Calculated properties

InTe (space group P-6m2), sheet, 2 layers by HSE06@PBE -> computed energy gap 1.47 eV; vs experimental value: InTe (P63/mmc): band gap 1.8 eV (film, 2 layers, scanning tunnelling spectroscopy)
rhombohedral RbLaF$_{4}$ (space group R-3m) by DFT (LDA) (remark: doubtful) -> harmonic mean of the directional hole effective masses 3.528 m_e